First-principles data

## TeS2 (space group P-3m1)
r2SCAN+rVV10 results
volumetric mass density: 4.32 g cm⁻³
energy relative to competing phases: 81 meV/atom
E_coh per atom: 2.78 eV atom⁻¹

## LiZrNF2 (space group P3m1)
HSE06 results
theoretical energy gap: 4.5 eV

## LiNiTiO4 (space group Imma)
r2SCAN+U results
ΔH_f: -2.3 eV atom⁻¹

## NiMnSe2 (space group Pmc21)
r2SCAN+rVV10 results
theoretical energy gap: 0.0 eV

## 211 MAX phase Cr2AlC
r2SCAN+rVV10 results
maximum local magnetic moment: 1.29 μ_B
μ_0M: 0.00 T
absolute spin polarisation at the Fermi level: 0.0 %
energy by which FM order is favored over the best competing order: -69 meV per magnetic atom

## BaFeH8 (space group I-4m2)
r2SCAN results
theoretical energy gap: 2.5 eV

## ZnP2O6 (space group Aea2)
DD-r2SCANH with spin-orbit coupling results
theoretical energy gap: 10.5 eV

## NaZnAuS2 (space group Pccm)
r2SCAN+rVV10 results
volumetric mass density: 5.47 g cm⁻³
energy relative to competing phases: 83 meV/atom
E_coh per atom: 3.31 eV atom⁻¹

## K2SnO2 (space group P212121)
HSE06 results
theoretical E_g (direct): 3.14 eV
theoretical band gap in the presence of spin-orbit coupling: 3.14 eV
volumetric mass density: 3.42 g cm⁻³
energy relative to competing phases: -14 meV/atom

## YMnSi (space group P4/nmm)
PBE results
net spin moment: 0.6 μB/atom

## Cu6TaNbSe8 (space group F-43m)
r2SCAN results
volumetric mass density: 5.88 g cm⁻³
energy relative to competing phases: 0 meV/atom
E_coh per atom: 4.23 eV atom⁻¹

## TiMn4Cu2Sn (space group I4/mmm)
r2SCAN+rVV10 results
average volume per atom: 15 Å3/atom

## NdSn4Sb4 (space group R-3m)
the learned potential PET-OMat, at its own relaxed structure and not DFT's results
volume V after geometry optimisation with a machine-learned force field: 31.13 Å3/atom
ML-potential energy of formation for structures optimised with the same potential: -0.243 eV atom⁻¹
formation energy with respect to competing phases, with relaxations and energies from the same ML interatomic potential: 30 meV/atom

## YIr3Si2 (space group P6/mmm)
r2SCAN results
volumetric mass density: 12.40 g cm⁻³
energy relative to competing phases: 68 meV/atom
E_coh per atom: 6.81 eV atom⁻¹
electronic DOS g(E_F): 0.30 per eV per atom

## LiBO2 (space group Cmc21)
PBEsol results
average volume per atom: 10 Å3/atom
lab value: LiBO2 (P21/c): volume 9.26 Å³/atom (diffraction)

## LiNi2B (space group R-3m)
r2SCAN results
compression modulus: 132 GPa

## FeAl3O6 (space group R3)
PBEsol results
volumetric mass density: 4.32 g cm⁻³

## CoO(OH) (space group Pmn21)
r2SCAN+U results
volumetric mass density: 5.58 g cm⁻³
energy relative to competing phases: 22 meV/atom
lab value: CoO(OH) (heterogenite, R-3m): density 4.931 g/cm³ (calculated from X-ray cell)

## BaLaMnFeO6 (space group P4/nmm)
r2SCAN results
ΔH_f: -2.7 eV atom⁻¹

## BaICl (space group P63/mmc)
HSE06+D3 results
net spin moment: 0.0 μB/atom

## CuS2 (space group R-3m)
r2SCAN results
average volume per atom: 17 Å3/atom
lab value: CuS2 (P21): volume 15.46 Å³/atom (293 K, diffraction)

## LiBiF6 (space group P42/m)
r2SCAN results
ΔH_f: -2.3 eV atom⁻¹

## InSbTe3 (space group R3m)
HSE06+D3 results
ΔH_f: -0.2 eV atom⁻¹

## Cs2AgFeBr6 (space group R-3m)
r2SCAN+rVV10 results
volumetric mass density: 4.79 g cm⁻³
energy relative to competing phases: 2 meV/atom
E_coh per atom: 3.10 eV atom⁻¹

## Li5AlSi2 (space group P-6m2)
PBE results
ΔH_f: -0.2 eV atom⁻¹

## NaWO3 (space group Im-3)
r2SCAN results
volumetric mass density: 7.37 g cm⁻³
energy relative to competing phases: -2 meV/atom
E_coh per atom: 5.81 eV atom⁻¹
electronic DOS g(E_F): 0.21 per eV per atom

## BaCd(CO3)2 (space group P21/m)
r2SCAN results
volumetric mass density: 4.71 g cm⁻³
E_coh per atom: 5.49 eV atom⁻¹

## KMnPO4·H2O (space group Pmn21)
r2SCAN+U+rVV10 results
theoretical E_g (direct): 4.06 eV

## LaAu2In (space group Cmcm)
PBE results
average volume per atom: 24 Å3/atom

## Mn2FeO3 (space group Immm)
r2SCAN+U results
volumetric mass density: 5.53 g cm⁻³
energy relative to competing phases: 22 meV/atom

## Er2O2(SO4) (space group I-42m)
HSE06 results
remark: 4f levels left out
theoretical energy gap: 7.3 eV

## Cd2Mn3O8 (space group C2/m)
r2SCAN+U results
volumetric mass density: 5.86 g cm⁻³
energy relative to competing phases: -43 meV/atom